According to GGA-PBEsol, K3Ta2SbO9 (P-3m1) has an elastic constant C33 of 322.7 GPa, an elastic constant C44 of 147.5 GPa, a Poisson's ratio (Hill average) of 0.229, a longitudinal speed of sound in a polycrystal of 7.362 km/s, a transverse speed of sound in a polycrystal of 4.365 km/s and an elastic Debye temperature of 618.6 K. According to SevenNet-0 (machine-learned potential), SrCaAu2Ga2 (P-3m1) (+0.75% strain applied along the [1-100] axis) has an energy relative to the unstrained cell of 0.221 meV/atom and a uniaxial stress, positive in tension of 0.396 GPa. At the HSE06 level, BaSr2Mg (P4/mmm) shows a theoretical band gap of 0.00 eV. At the GGA-PBEsol level, manganese disilicide (P6422) shows a net moment of 0.33 μB per atom. According to PET-OMat-S (machine-learned potential), Be2Si2PAs3 (C2) has a bulk modulus of 80 GPa. According to r²SCAN, AgBS2 (I-42d) has a volume of 16.1 Å³ per atom. According to r²SCAN, MgZnS2 (Pmmn) has a density of 3.784 g/cm³, a mean distance to the nearest neighbour of 2.540 Å, a lattice constant a of 3.629 Å, a lattice constant b of 5.133 Å, a lattice constant c of 7.247 Å and a mean distance from the Zn site to its 6 nearest neighbours of 2.546 Å. According to HSE06, LiTiRhPb (F-43m) has a theoretical smallest direct gap of 1.963 eV. At the r2SCAN+SOC level, Ca2InCuP2 (P-6m2) shows an energy of formation of -0.60 eV per atom. At the GGA-PBEsol level, ZrNbAs (I4/mmm) (+1.6% biaxial strain in the (001) plane, other dimensions held) (remark: without LO-TO splitting) shows a top optical phonon of 267 cm⁻¹. According to GGA-PBEsol, MgHfN2 (R-3m) (at a pressure of 2.5 GPa) has a theoretical smallest direct gap of 2.296 eV. According to r²SCAN, Y3NbO7 (Cmcm) has a volume of 13.0 Å³ per atom. At the GW (G0W0@HSE06) level, TaMnCoAl (F-43m) (at a pressure of 3 GPa) shows a theoretical band gap of 0.71 eV. According to GGA-PBEsol, Ca4S3Se (Pm-3m) has an energy of formation of -2.17 eV per atom. At the GGA-PBEsol level, BaCaCd2Ag2 (P-3m1) shows a volume of 26.8 Å³ per atom. At the LDA level, Sr2FeO3 (Immm) shows a volume of 13.5 Å³ per atom. At the HSE06 level, IrNiCu2 (P4mm) shows an energy of formation of 0.15 eV per atom. According to PBEsol on HSE06 bands + SOC, Sr2AuAs (R-3m) has an electron mobility at 300 K (mean over directions) of 213.8 cm²/(V s), an electron mobility at 300 K (in the basal plane) of 176.3 cm²/(V s) and an electron mobility at 300 K (along c) of 288.7 cm²/(V s). According to SCAN, ordered CdTe0.25Se0.75 (P-43m) has a theoretical band gap of 0.84 eV. At the GGA-PBEsol level, Ba2FeLi (R3m) (remark: not the ground state) shows a density of states within about 0.2 eV of the Fermi level of 1.928 states/eV per atom, a mean Fermi velocity of 1.496 10⁵ m/s, a spin polarisation near the Fermi level of -49.30 % and a largest spin moment on one atom of 2.671 μB. According to PET-OMat-S (machine-learned potential), NbNi4 (I4/m) (using the NbPt4 cell parameters) (remark: without LO-TO splitting) has a top optical phonon of 107 cm⁻¹. At the r²SCAN level, Hg2Zn2S3Te (P3m1) shows a volume of 24.7 Å³ per atom. According to r²SCAN, beta-silicon carbide ((110)-plane biaxial strain: +0.5%) (remark: without LO-TO splitting) has a top optical phonon of 795 cm⁻¹. As measured, unstrained SiC (3C (zinc blende), F-43m) has a highest zone-centre phonon of 797.5 cm⁻¹ (292 K, FTIR reflectance). At the r2SCAN+D3(BJ) level, sodium tellurite (P321) shows a hole mass (harmonic mean over directions) of 4.293 m_e. According to HSE06, AgInSiSe4 (I-4) has a theoretical smallest direct gap of 2.373 eV and a hole mass (harmonic mean over directions) of 0.968 m_e. At the HSE06 level, ZrSiC2 (P63mc) shows a theoretical smallest direct gap of 1.354 eV. At the PET-OMAD-S (machine-learned potential) level, YRh2Sn (I4/mmm) (+4.5% shear deformation between [110] and [001]) shows an energy relative to the unstrained cell of 7.656 meV/atom and a shear stress of 3.082 GPa. At the HSE06 level, Ga4BP4Sb (R3m) shows a theoretical band gap of 0.00 eV. At the PET-OMat-S (machine-learned potential) level, zincblende magnesium telluride shows a highest zone-centre vibration of the computed cell of 272.3 cm⁻¹. At the GGA-PBEsol level, Sr4GeS5 (I4) (at a pressure of 4 GPa) shows a lowest optical phonon at the zone centre (negative if imaginary) of 73.57 cm⁻¹. According to HSE06, WRu3 (P63/mmc) (using the TaRu3 cell parameters) has a theoretical band gap of 0.00 eV. According to GGA-PBEsol, ordered Cd0.2Zn0.8O (R3m) has a volume of 12.5 Å³ per atom.